Computed values

compound & space group & case & theory & remark & result & expt. \\
\hline
SnO$_{2}$ (tin(IV) oxide) & Pbca & - & MACE-MPA-0 (machine-learned potential) & - & shear modulus (Hill average) 70.05 GPa; Young's modulus (Hill average) 182.2 GPa; Poisson's ratio (Hill average) 0.300; longitudinal speed of sound in a polycrystal 6.206 km/s; transverse speed of sound in a polycrystal 3.314 km/s; elastic Debye temperature 467.8 K & SnO2 (P42/mnm): shear modulus = 101.7 GPa, Young's modulus = 236 GPa (298 K), Poisson's ratio = 0.29 (298 K), transverse speed of sound = 3.75 km/s (polycrystal, ultrasonic), Debye temperature = 570 K; SnO2 (rutile, P42/mnm): longitudinal speed of sound = 7.02 km/s \\
AgSbSeTe & P3m1 & +2% biaxial strain in the (0001) plane, other dimensions held & DFT (PBE) & without LO-TO splitting & highest zone-center phonon frequency 137 cm-1 & - \\
L12 Ni3Fe & Pm-3m & - & DFT (PBEsol) & doubtful & mean Fermi velocity 3.255 10⁵ m/s & - \\
CdZnTe$_{2}$ & R3m & +1% biaxial strain parallel to (0001) & PET-OMat-S (machine-learned potential) & - & energy relative to the unstrained cell 1.468 meV/atom; mean in-plane stress, positive in tension 0.709 GPa & - \\
Fe$_{6}$PtAu & P4/mmm & - & EAM (force field) & - & bulk modulus 145 GPa & - \\
RbNaTa$_{2}$O$_{6}$ & P4/mmm & - & LAK & doubtful: it includes the strain energy of another functional's geometry & formation energy -2.96 eV/atom & - \\
WMoS$_{4}$ & P$\bar{6}$m2 & +4.5% biaxial strain parallel to (0001) & GFN1-xTB (tight binding) & doubtful: it relaxed to a cell whose proportions differ from the given one's by over 8% & volume 18.6 Å³/atom & - \\
TiTaRu2Si4 & P2/m & on the lattice of TiTaNi2Si4 & DFT (PBE) & - & density of states within about 0.2 eV of the Fermi level 0.637 states/eV per atom & - \\
Na3ClI2 & P-3m1 & +3% biaxial strain in the (0001) plane & DFT (PBE) & - & lattice constant a 4.552 Å; lattice constant c 10.56 Å; density 3.139 g/cm³; mean distance to the nearest neighbour 3.131 Å; shortest distance from I to its first shell of neighbours 3.239 Å; longest distance from I to its first shell of neighbours 3.241 Å & - \\
layered Li2MnO3 & C2/m & -1.5% uniaxial strain along [100] & DFT (PBEsol) & not the ground state & largest spin moment on one atom 2.403 μB; energy relative to the unstrained cell 1.585 meV/atom; uniaxial stress, positive in tension -4.196 GPa & unstrained Li2MnO3 (C2/m): ordered moment = 2.296 μB (single crystal, for Mn, 10 K, single-crystal neutron diffraction) \\
Ce$_{2}$GdO$_{3}$ & P$\bar{3}$m1 & - & DFT (PBEsol) & - & density 9.200 g/cm³; mean distance to the nearest neighbour 2.420 Å; lattice constant a 3.445 Å; lattice constant c 8.526 Å; mean distance from the Gd site to its 6 nearest neighbours 2.394 Å & - \\
GeSiO$_{4}$ & C222$_{1}$ & - & DFT (PBEsol) & - & longest distance from Ge to its first shell of neighbours 1.745 Å & - \\